According to revPBE+D3(BJ), AgIn [P4/mmm] (biaxial ε∥ = +3.6%, (001) plane) has a volume of 20.2 Å^3/atom.
According to DFT-PBE, spinel Co2O4Si (spin-paired calculation) has a DOS within ~0.4 eV of EF of 1.047 states/eV per atom and a total energy with respect to the ferromagnetically initialised solution of 837.6 meV per Co atom.
At the PBE+U level, B2O6Rb2V [R-3m] shows a largest single-site spin moment (m_max) of 1.050 Bohr magnetons.
According to DFT-PBEsol, Ce3ZrO8 [P4/mmm] (started as P-4m2) has a volume of 12.5 Å^3/atom.
According to DFT (LDA), CHfSiSn [P3m1] (keeping the GeSiCSn lattice) has a DOS within ~0.4 eV of EF of 0.450 states/eV per atom.
According to rev-vdW-DF2, NbReS2Se2 [P-6m2] (+1% uniaxial strain along [1-100]) has a DOS within ~0.2 eV of EF of 0.739 states/eV per atom, a ΔE vs. the undeformed cell of 0.606 meV/atom and a uniaxial stress (tension positive) of 0.994 GPa.
According to DFT-PBEsol, BaCrSb2 [I4/mmm] ([001] axis strained uniaxially by -2.25%) has a DOS within ~0.2 eV of EF of 0.777 states/eV per atom, a largest single-site spin moment (m_max) of 3.006 Bohr magnetons, a ΔE vs. the undeformed cell of 1.762 meV/atom and a uniaxial stress (tension positive) of -0.776 GPa.
According to PBE+U, CoF9K3Mn2 [P-1] has a ΔEf of -2.89 eV per atom.
At the DFT-PBE level, Mg3Cr2Si [Fd-3m] shows a largest single-site spin moment (m_max) of 2.210 Bohr magnetons.
At the DFT-r2SCAN level, tetragonal chalcocite (Cu2S) shows a frequency of the lowest Γ-point optical mode (negative values denote imaginary frequencies) of 51.33 cm⁻¹.
At the PET-MAD-S 1.6 (machine-learned potential) level, Si2TiW [Pm] (remark: doubtful: it relaxed to a cell whose proportions differ from the given one's by over 8%) shows an arithmetic mean of the Voigt and Reuss shear moduli of 87.57 GPa, a Young's modulus E in the Hill approximation of 226.3 GPa, a νH of 0.292, an aggregate compressional wave velocity VP of 5.976 km/s, an aggregate shear-wave velocity VS of 3.239 km/s and a Debye temperature (elastic) of 443.1 K.
At the DFT-PBEsol level, CuPdSn2 [P3m1] shows a volume of 19.0 Å^3/atom.
At the MACE-MPA-0 (machine-learned potential) level, GeSi [Imm2] shows a bulk modulus B0 of 78 GPa.
According to SevenNet-0 (machine-learned potential), Nb6Zn7 [R-3m] (biaxial ε∥ = -1.5%, (0001) plane) has a ΔE vs. the undeformed cell of 3.513 meV/atom and a half-trace of the in-plane stress tensor (compression negative) of -2.440 GPa.
At the CHGNet 0.3.0+D3(BJ) (machine-learned potential) level, an isolated sheet of Bi2SeTe2 (uniaxial strain εyy = +2%, y in-plane and ⊥ shortest lattice vector) shows a ΔE vs. the undeformed cell of 0.247 meV/atom and a uniaxial stress as force per unit width (positive for tension) of 0.136 N/m.
At the PET-OMat-S (machine-learned potential) level, GeNbO6Ta [P42nm] (remark: without LO-TO splitting) shows a highest-frequency Γ mode without LO–TO splitting of 824 cm⁻¹.
At the PET-MAD-S 1.6 (machine-learned potential) level, Li4PbSe2I2 [P4/mmm] shows a ΔEf of -1.19 eV per atom.
At the DFT-PBEsol level, GeOS4Ta3 [P-6m2] shows a theoretical bandgap of 0.00 eV.
According to DFT-PBE, CaMn2O6Sr [Fm-3m] (remark: not the ground state) has a largest single-site spin moment (m_max) of 2.474 Bohr magnetons.
According to DFT-r2SCAN, CoMnNiPt [Pmmm] has a DOS within ~0.2 eV of EF of 0.551 states/eV per atom, an average Fermi velocity of 5.040 10⁵ m/s, a spin polarization P close to the Fermi level of -33.33 % and a largest single-site spin moment (m_max) of 3.765 Bohr magnetons.
According to LAK, MgSe2Zn [P-4m2] has a reciprocal of the direction-averaged inverse hole effective mass of 0.452 m₀.
Experiment gives O3RuSr (Pnma) a volume of 12.08 Å³/atom (diffraction). At the DFT-PBE level, cubic O3RuSr (remark: not the ground state) shows a volume of 12.5 Å^3/atom.
In experiments on LaLuO3 (Pnma), the optical gap is 5.6 eV (at an unstated temperature, on a single crystal). According to PW91, LaLuO3 [P3m1] has a theoretical lowest direct bandgap of 4.379 eV.
According to mBJ, B-O5Ta2 has a me* of 2.41 m₀.